Calculations on NaAlSi (space group #129) ((001)-plane biaxial strain: +2%) with DFT (PBEsol) yield a cell volume per atom of 21.0 Å3/atom. Measurements on unstrained NaAlSi (P4/nmm) find a volume of 21.03 Å³/atom (diffraction).
Calculations on delafossite LaCuO2 ((10-10)-plane biaxial strain: -1.6%) with HSE06 hybrid DFT yield a cell volume per atom of 17.8 Å3/atom. In experiments on unstrained LaCuO2 (R-3m), the volume is 18.10 Å³/atom (diffraction).
Calculations on Au3AgIn5 (space group #119) with SCAN+rVV10 yield a density of states N(E) averaged over approximately EF ± 0.2 eV of 0.322 states/eV per atom.
Calculations on ordered SrCd0.5Zn0.5OS (space group #156) with rVV10 yield a cell volume per atom of 20.8 Å3/atom.
Calculations on Nb5Ir7 (space group #25) (pressure: 4 GPa) with DFT (PBEsol) yield a cell volume per atom of 15.1 Å3/atom.
With DFT-LDA, we obtain for Ni3Ag (space group #25) a cell volume per atom of 11.6 Å3/atom.
Calculations on Ba2PbAl (space group #160) with PET-OMat-S (machine-learned potential) yield a softest optical mode frequency at q = 0 (negative if unstable) of 56.96 cm-1.
With SevenNet-l3i5 (machine-learned potential), we obtain for ordered Hf0.25Zr0.25Ti0.5Si2 (space group #6) ((100)-plane biaxial strain: +1.6%) a cell volume per atom of 15.8 Å3/atom.
Calculations on YSc2Te3 (space group P-3m1) with MACE-MPA-0 (machine-learned potential) yield an elastic constant C44 of 44.49 GPa, a Poisson's ratio (Voigt–Reuss–Hill average) of 0.319, a longitudinal acoustic velocity (polycrystalline average) of 3.940 km s⁻¹, a transverse acoustic velocity vT in polycrystalline form of 2.031 km s⁻¹ and a Debye temperature (elastic) of 226.1 K.
With PET-MAD-S 1.6 (machine-learned potential), we obtain for Fr8Pd4Bi3Sb (space group #44) a K0 of 19 GPa.
Calculations on Ta5Nb (space group P-3m1) with DFT (PBEsol) yield a cell volume per atom of 17.6 Å3/atom.
With PET-OMat-S (machine-learned potential), we obtain for Na3Eu3Sb2Bi (space group #189) a cell volume per atom of 31.4 Å3/atom.
Calculations on Mo2IrCo5 (space group Amm2) with r2SCAN meta-GGA (remark: doubtful: two programs disagree under PBEsol) yield an index of refraction n for 589 nm light of 5.646, an optical constant k at λ = 589 nm of 5.096 and an optical constant k at λ = 193 nm of 2.421.
With SevenNet-0 (machine-learned potential), we obtain for Re8Ge (space group #139) a softest optical mode frequency at q = 0 (negative if unstable) of -33.51 cm-1.
With vdW-DF-cx, we obtain for In3GaTeSe2S (space group Cm) (Cm order with 50% unlike pairs) (remark: doubtful: it includes the strain energy of another functional's geometry) a total energy with respect to the Pm-ordered phase of 5.034 meV atom⁻¹.
Calculations on PdPt2AgO6 (space group #65) ((001)-plane biaxial strain: +0.8%) with r2SCAN meta-GGA yield a lattice parameter a of 7.287 angstrom, a b-axis length of 10.43 angstrom, a lattice constant c of 3.111 angstrom, a theoretical density of 9.844 g/cc, an average nearest-neighbour interatomic distance of 2.043 angstrom and a smallest first-neighbour distance of silver of 2.317 angstrom.
With r2SCAN meta-GGA, we obtain for Pb7SnSe8 (space group #225) ((001)-plane biaxial strain: -1%) an E_strain of 2.755 meV atom⁻¹ and a mean in-plane stress σ∥ (positive = tensile) of -1.501 GPa.
With rev-vdW-DF2+U, we obtain for La3Si2 (space group #127) (at the lattice parameters of Pu3Si2) a density of states N(E) averaged over approximately EF ± 0.2 eV of 1.049 states/eV per atom.
Calculations on Mg4MnSe4Te (space group #82) with r2SCAN meta-GGA yield a magnetic moment of 0.50 μB/atom.
Calculations on CoNi2Al3 (space group #123) with LAK (remark: doubtful: it includes the strain energy of another functional's geometry) yield a ΔHf of -0.54 eV atom⁻¹.
Calculations on In2Al4As5Sb (space group #156) with PET-MAD-S 1.6 (machine-learned potential) yield a ΔHf of -0.44 eV atom⁻¹.
With SCAN+rVV10, we obtain for ordered CsSrAs0.5Sb0.5 (space group #99) a hole effective mass mh* harmonically averaged over directions of 1.112 m_e.
With DFT (PBEsol), we obtain for Ca2BiSbO6 (space group #12) (at the lattice parameters of Ba2BiSbO6) an effective mass of electrons of 0.56 m_e.
With r2SCAN meta-GGA, we obtain for NbB3 (space group #166) a theoretical density of 5.783 g/cc, an average nearest-neighbour interatomic distance of 1.872 angstrom, a lattice parameter a of 3.048 angstrom, a lattice constant c of 26.84 angstrom and an average distance from the Nb site to its 10 nearest neighbors of 2.398 angstrom.